When Y2GaAs in Cmcm is calculated with DFT-r2SCAN, the absorption of a small sphere in water (400 to 700 nm) is 13 μm²/μm³ and the absorption of a small sphere in water (700 to 1350 nm) is 6.9 μm²/μm³. When AuTl2LiTe2 in Ibam is calculated with r²SCAN+rVV10, the band centre from the valence band top (filled shells, Te 5s) is -11.08 eV, the electrons per atom (filled shells, Te 5p) is 4.6 and the band centre from the valence band top (filled shells, Te 5p) is -2.41 eV. When GaPO<sub>3</sub>S in P1 is calculated with DFT-HSE06, the calculated band gap is 5.16 eV. We ran r²SCAN+rVV10 on C<sub>6</sub>H<sub>8</sub>N<sub>10</sub>O<sub>10</sub> in P-1 and found that its volume is 9.7 Å³ per atom. In experiments on it, the volume is 10.11 Å³/atom (173 K, diffraction).